DFT results

With DFT (LDA), we obtain for the (110) surface of Ti₃FeN (space group Cmcm) (8.6 Å film) a work function φ of 3.04 eV.
With HSE06+D3, we obtain for a sheet of Zr2Se3Te (space group Cm) (2 layers) an average distance from each atom to its closest neighbor of 2.714 Å, a vertical distance between the top and bottom atoms of 9.932 Å and a mean interlayer distance of 6.534 Å.
With vdW-DF-C09, we obtain for Cs₂LiSb (space group Cmcm) (remark: doubtful) a harmonic mean of the directional hole effective masses of 1.572 m₀.
With MACE-MPA-0 (machine-learned potential), we obtain for the (100) surface of SrLa4Te5 (space group I4/mmm) (9.1 Å film) a surface energy of 0.64 J/m².
Calculations on CoNi₃Cu₄ (space group Fmm2) with DFT (r2SCAN) yield an avg. distance from Co to its 12 NNs of 2.501 Å.
Calculations on the (110) surface of Ta₂NbMo₃ (space group P4/mmm) (6.8 Å film) with DFT (r2SCAN) yield a work function φ of 4.67 eV.
With DFT-PBEsol, we obtain for a neutral H interstitial in A15 W3Si (space group Pm-3n) (32-atom cell) a DOS near EF (about ±0.4 eV) of 0.427 states/eV per atom.
With r2SCAN+D3(BJ), we obtain for a neutral Nb vacancy (13-fold site) in Nb2Te (space group P4/nmm) (24-atom cell) a DOS near EF (about ±0.4 eV) of 0.581 states/eV per atom.
With r2SCAN+D3(BJ), we obtain for the (112̄0) surface of Ti₂NAs (space group R3m) (7.8 Å film) a work function φ of 4.22 eV.
With DFT-PBEsol, we obtain for a neutral missing aluminum atom (v_{Al}) in La₂AlSi (space group Pmc2₁) (32-atom cell) a DOS near EF (about ±0.4 eV) of 0.960 states/eV per atom.
With DFT (r2SCAN), we obtain for BaHBr₂ (space group P2/m) a VRH shear modulus G of 9.99 GPa, a Hill-averaged Young's modulus of 26.69 GPa, a νH of 0.336, a polycrystalline longitudinal sound velocity of 3.086 km/s, a transverse sound velocity vt of the polycrystalline aggregate of 1.532 km/s and an elastic Debye temperature θD of 166.4 K.
Calculations on P2Se3 (space group C2/m) with rev-vdW-DF2 yield a volume per atom of 22.2 Å³/atom.
With r2SCAN-L, we obtain for Y₄BS₃ (space group Cmmm) a calculated VBM–CBM gap of 0.00 eV.
Calculations on the (010) surface of ScZrGa₄ (space group Imm2) (13.1 Å film) with DFT-PBEsol yield a DOS near EF (about ±0.2 eV) of 0.557 states/eV per atom.
With MGGAC, we obtain for the (110) surface of L21 HfPd₂Al (9.0 Å film) a DOS near EF (about ±0.2 eV) of 0.544 states/eV per atom.
With r2SCAN+rVV10, we obtain for Cr substituting for Ni in Ba3NiO4 (space group R-3c) (1 in 4) a substitutional energy of -1.30 eV.
With PET-OMat-S (machine-learned potential), we obtain for Cd substituting for Ag in Cs2AgNbS4 (space group P-1) (1 in 4) a substitutional energy of 0.17 eV.
Calculations on magnesium-site sodium (Na_{Mg}) in chalcopyrite magnesium silicon arsenide (space group I4̄2d) (1 in 10) with DFT (r2SCAN) yield an a-axis length of 5.983 Å, a unit cell dimension c of 10.52 Å, an avg. dopant–NN distance (4 neighbors) of 2.745 Å and a ΔV_atom/V_atom of 0.620 %.
With DFT-PBEsol, we obtain for CoAlO₄ (space group Cmmm) a compression modulus of 218 GPa.
With DFT-PBEsol, we obtain for the (112̄0) surface of NbAuAl (space group P6₃/mmc) (4.4 Å film) a surface energy of 1.59 J/m².
Calculations on BZO (space group R3̄c) with DFT-PBEsol yield a calculated direct band gap of 3.310 eV. When BaZrO3 (cubic perovskite, Pm-3m) is measured, the smallest direct gap is 4.89 eV (UV-visible transmittance).
With HISS, we obtain for the (100) surface of Pt₈PdAl₂ (space group C2/m) (13.3 Å film) (remark: doubtful: it includes the strain energy of another functional's geometry) a surface energy of 2.12 J/m².
With DFT-PBEsol, we obtain for a neutral missing arsenic atom (v_{As}) (site 1 of 2) in Ga₃NPAs (space group P3m1) (36-atom cell) (remark: doubtful: the moment doesn't fit the electron count, so bands are partly filled on this k-mesh) a calculated highest occupied to lowest unoccupied eigenvalue gap of 0.000 eV.
With hybrid DFT (HSE06), we obtain for a neutral missing barium atom (v_{Ba}) in ordered Ba₀.₅Sr₀.₅ (space group P6₃/mmc) (36-atom cell) a DOS near EF (about ±0.4 eV) of 1.262 states/eV per atom.
With MS-B86bl, we obtain for CsRb3C4O4 (space group Amm2) a volume per atom of 21.2 Å³/atom.
With PET-MAD-S 1.6+D3(BJ) (machine-learned potential), we obtain for FrRb₂TaTe₄ (space group I4̄2m) a volume per atom of 44.2 Å³/atom.
With DFT (r2SCAN), we obtain for a neutral Y-on-Pd antisite in Y2PdAuAl4 (space group Amm2) (32-atom cell, from the pure elements) an energy of formation of 4.36 eV.
With DFT (r2SCAN), we obtain for the (100) surface of Y2RuF2 (space group I4/mmm) (7.0 Å film) a calculated VBM–CBM gap of 0.00 eV.
Calculations on Hf₃SnO₈ (space group P4̄3m) with DFT (r2SCAN) yield a VRH shear modulus G of 47.87 GPa, a Hill-averaged Young's modulus of 134.9 GPa, a C44 of 33.20 GPa, a νH of 0.408, a polycrystalline longitudinal sound velocity of 5.592 km/s and an elastic Debye temperature θD of 334.3 K.
With rev-vdW-DF2, we obtain for a sheet of GeP (space group P-3m1) (1 layer) a valence band maximum below the vacuum level of 5.99 eV.
With PBEsol+D3(BJ)+U, we obtain for ZnCdSn₂As₄ (space group I4̄) a volume per atom of 25.6 Å³/atom.
With DFT-PBEsol, we obtain for the (101̄1) surface of Sr₄S₃ (space group R3̄m) (10.9 Å film) a surface energy of 0.87 J/m².